Benchmark for Mn3WO6 (R3)

Lattice constant a
- calculated, HSE06: 5.314 Å
- calculated, r2SCAN: 5.284 Å
- calculated, PBEsol: 5.204 Å
- measured: 5.323 Å (Ni3TeO6-type, 290 K, hexagonal setting, combined synchrotron X-ray and neutron powder Rietveld refinement)

Lattice constant c
- calculated, HSE06: 14.1 Å
- calculated, PBEsol: 14.01 Å
- calculated, r2SCAN: 14.03 Å
- measured: 14.059 Å (Ni3TeO6-type, 290 K, hexagonal setting, combined synchrotron X-ray and neutron powder Rietveld refinement)